DFT results

Formula	Space group	Case	Theory	Remark	Result	measured
rock-salt CaO	Fm-3m	+3.6% shear strain between [110] and [001]	PBEsol	without LO-TO splitting	highest phonon wavenumber at q = 0 (without LO–TO splitting) 274 1/cm	unstrained CaO (Fm-3m): highest zone-centre phonon 295 cm⁻¹ (infrared dielectric response)
Y2ScCu2AgO6	#5	-	LDA	doubtful: it includes the strain energy of another functional's geometry	mixing enthalpy with respect to C2/m Y2ScCu3O6 and C2/m Y2ScAg3O6 12.92 meV/atom	-